DFT results

compound, space group, case, theory, remark, calculated smallest direct gap [eV], measured
α-germanium telluride, -, "ε_biax = +2% in the (0001) plane, all other strains zero", r2SCAN, -, 0.902, -
ordered GeS0.5Te0.5, #166, -, LDA, -, 0.173, -
α-calcium fluoride, -, -, RPBE, -, 7.388, smallest direct gap = 12.1 eV (far-UV reflectance)
cristobalite-type boron phosphate, #82, "ε_biax = +1.5% in the (001) plane, all other strains zero", HSE06@PBE, -, 9.576, -
ordered Mg0.5Zn0.5O, #156, -1% equibiaxial strain in (0001), HSE06@PBE, -, 3.600, "Mg0.5Zn0.5O (alloy, P63mc): band gap = 4.5 eV (film)"
MgPb2S2Se, I4/mmm, -, PBEsol, -, 1.006, -
wurtzite aluminum nitride, -, -, HSE06@PBE, -, 5.539, "band gap = 6.1 eV (wurtzite, single crystal, 1.7 K, optical reflectance plus estimated exciton binding energy)"
epsilon-iron monosilicide, -, external pressure of 4 GPa, GW (G0W0 from PBE), doubtful, 0.181, "FeSi (cubic FeSi (B20), P213) at ambient pressure: smallest direct gap = 0.07 eV (single crystal, 7 K, spectroscopic ellipsometry)"